When MnNiAl2 (P4/mmm) is calculated with r²SCAN, the total magnetic moment per atom is 0.71 μ_B/atom. In the lab, Ni0.5Mn0.5Al (alloy, Pm-3m) shows a saturation moment per atom of 0.385 μB (4 K, vibrating sample magnetometry).
We ran r²SCAN on the tetragonal MnPt₄ (121) surface (#87) and found that its work function φ is 5.34 eV.
We ran r²SCAN on the orthorhombic BaCuScS₃ (130) surface (#63) and found that its valence band maximum below the vacuum level is 4.03 eV.
When the Heusler ScPd₂Sn (110) surface (#225) is calculated with RPBE, the adsorption energy of atomic oxygen at the GGA-RPBE level is -1.12 eV, the RPBE adsorption energy of CO is -1.00 eV and the RPBE ΔΔE_ads (O − CO) is -0.115 eV.
We ran r2SCAN+rVV10 on LiNbO3-type PbZnO₃ and found that its bulk modulus K is 154 GPa.
When Ag2ZrSe3 (C2/m) is calculated with r²SCAN, the ε∞ (r2SCAN) is 9.13.
We ran r2SCAN+D4 on monoclinic Al₂Te₄O₁₁ (#14) and found that its average volume per atom is 14.2 Å³/atom.
We ran r²SCAN on orthorhombic Sr₈Y₃Cu₈GaNb₄O₃₂ (#44) and found that its calculated band-gap energy is 0.88 eV.
When the orthorhombic Sc₂Cu₂Si₃ (112) surface (#63) is calculated with r²SCAN, the surface energy per unit area is 1.36 J/m².
We ran the study of doping limits (r2SCAN+rVV10, against HSE06's band edges) on CdTeI (C2/m) and found that its n-type doping limit below the CBM is 0.36 eV and its p-type Fermi level limit above Ev is -0.14 eV.
We ran DFT-LDA on AcTe (Fm-3m) and found that its average volume per atom is 35.2 Å³/atom.
We ran the study of a defect (r2SCAN+rVV10, against HSE06's band edges) on the phosphorus interstitial in cinnabar (mercury(II) sulfide) and found that its defect formation energy E_f (EF at midgap, most favorable chemical potentials) is 1.74 eV and its formation energy of the interstitial with the Fermi level at midgap, referenced to the pure element is 1.74 eV.
We ran r²SCAN on the orthorhombic Zr₄CuN₂ (131) surface (#63) and found that its surface energy per unit area is 2.00 J/m².
When the titanium carbosilicide MAX phase (10-12) surface is calculated with r²SCAN, the work function φ is 3.49 eV. As measured, Ti3SiC2 (P63/mmc) has a work function of 5.07 eV.
We ran HSE on γ-indium sesquiselenide and found that its ΔEf is -0.65 eV/atom. Experimentally, In2Se3 (phase not stated) has a formation enthalpy of -82 kcal/mol, or -0.711 eV/atom (298 K).
When orthorhombic KAgZrS₃ (#63) is calculated with r²SCAN, the ε∞ (r2SCAN) is 6.75.